Q: What does r2SCAN give for the (100) surface of ScIn2N3 (Cmc21) (16.0 Å film)?
A: The CBM depth below vacuum is 4.08 eV.

Task: estimate the LDA result for the (11-20) surface of hexagonal diamond Si (3.8 Å film, hydrogen-capped).
Answer: CBM depth below vacuum 2.86 eV

Q: What does optB88-vdW give for a two-dimensional structure of MoSSe (P-3m1, No. 164) (3 layers) (remark: doubtful)?
A: The CBM depth below vacuum is 4.86 eV.

Task: estimate the LDA result for a two-dimensional structure of As₂Se₃ (P2₁/c, No. 14) (2 layers).
Answer: CBM depth below vacuum 4.30 eV

Q: What does r2SCAN+D3(BJ)-ATM give for the (11-20) surface of CdZnSe₂ (P3m1, No. 156) (10.3 Å film)?
A: The CBM depth below vacuum is 3.96 eV.

Q: What does HSE06 give for the (001) surface of orthorhombic InS (7.9 Å film)?
A: The CBM depth below vacuum is 3.90 eV.

Task: estimate the HSE06@PBE result for the (11-20) surface of PbSnSTe (R3m, No. 160) (4.4 Å film).
Answer: CBM depth below vacuum 3.31 eV

Q: What does rVV10 give for a two-dimensional structure of MoSeTe (R3m, No. 160) (2 layers) (remark: doubtful)?
A: The CBM depth below vacuum is 4.87 eV.

Q: What does PBE give for the (11-20) surface of InGaAlAs₃ (P3m1, No. 156) (4.2 Å film)?
A: The CBM depth below vacuum is 3.57 eV.

Task: estimate the LDA result for a two-dimensional structure of alpha-GeSe (Pnma, No. 62) (1 layer).
Answer: CBM depth below vacuum 3.66 eV
In experiments on GeSe (Pnma), the electron affinity is 4.27 eV (ionisation energy less the band gap).

Task: estimate the LDA result for a sheet of CoIrCl6 (C2) (1 layer).
Answer: CBM depth below vacuum 5.51 eV

Q: What does PBE+rVV10L give for a sheet of 2H-WTe2 (P63/mmc) (1 layer)?
A: The CBM depth below vacuum is 3.63 eV.